DFT results

Crystal	Space group	System	Functional	Remark	Result	observed
ordered Ga0.5Al0.5Sb	R3m	-	PBEsol	-	lattice constant a 4.338 angstrom; cell parameter along the c axis 21.25 angstrom	-
Pb4Hf2TiSnO12	I4mm	-	HSE06	doubtful: it includes the strain energy of another functional's geometry	Pb2HfTiO6–Pb2HfSnO6 mixing energy (P4mm endmembers as reference) 1.329 meV per atom	-
GaAlO3 (gallium aluminum oxide)	R-3	(0001) slab, 17.9 Å thick film	WC	-	valence band maximum below the vacuum level 6.67 eV	-
alpha-copper indium selenide	-	(110) slab, 8.2 Å thick film	PBE	-	CBM depth below vacuum 4.07 eV	CuInSe2 (chalcopyrite, I-42d): electron affinity 4.26 eV
NaCrSe2 (sodium chromium selenide)	R-3m	(11-20) slab, 5.6 Å thick film	PBEsol	-	average nearest-neighbor distance ⟨d_NN⟩ 2.559 angstrom; film thickness t from the outermost nuclear positions 4.281 angstrom; shortest interatomic distance 2.399 angstrom	-
BiSbS3	R3m	ultrathin sheet, N = 3 layers	LDA	doubtful	valence band maximum below the vacuum level 5.89 eV	-
ordered Ga0.25Al0.75P	P1	neutral antisite Ga on the P sublattice (Ga_{P}) (site 2 of 4), 32 atoms per supercell	LDA	doubtful: the moment doesn't fit the electron count, so bands are partly filled on this k-mesh	total spin magnetic moment of the cell 1.843 μB; maximum local spin moment 0.237 μB	-
GeSb2Te4	R-3m	-	PBE	-	density of electronic states g(E) within roughly 0.4 eV on either side of the Fermi level 0.477 states/eV per atom	-
Ta2WPtSi2Ge2	Pm	-	r2SCAN	-	density of electronic states g(E) within roughly 0.4 eV on either side of the Fermi level 0.565 states/eV per atom	-
ordered Si0.5Ge0.5	Pmma	(100) slab, d_slab = 9.9 Å, hydrogen termination	LDA	-	valence band maximum below the vacuum level 4.62 eV	-
HfZr3C2N2	C2	-	PBE+rVV10L	doubtful: it includes the strain energy of another functional's geometry	HfZr3N4–HfZr3C4 mixing energy (I4/mmm endmembers as reference) -56.07 meV per atom	-
wolframite-type manganese(II) molybdate	-	Fe-for-Mn substitution (Fe_{Mn}), substitution level 1/4	vdW-DF-C09	not the ground state; doubtful: the moment doesn't fit the electron count, so bands are partly filled on this k-mesh	total spin magnetic moment of the cell 18.77 μB; maximum local spin moment 4.118 μB	-
Ni-Ag-Cu-Al compound NiAg2Cu2Al5	Cm	-	MACE-MPA-0 (machine-learned potential)	-	G_VRH 45.24 GPa; aggregate Young's modulus Y (VRH) 118.4 GPa	-
HfZr4TaNbN7	Cm	-	TPSS	doubtful: it includes the strain energy of another functional's geometry	HfZr4Nb2N7–HfZr4Ta2N7 mixing energy (C2/m endmembers as reference) -1.252 meV per atom	-
ZrTiNbN3	Imm2	neutral Ti vacancy, 30-atom cell, from the pure elements	MACE-MPA-0 (machine-learned potential)	-	formation energy 2.57 eV	-
trigonal dititanium carbide	R-3m	-	PBEsol	-	density of electronic states g(E) within roughly 0.2 eV on either side of the Fermi level 0.629 states/eV per atom; mean carrier speed at the Fermi energy 2.894 10⁵ m/s	-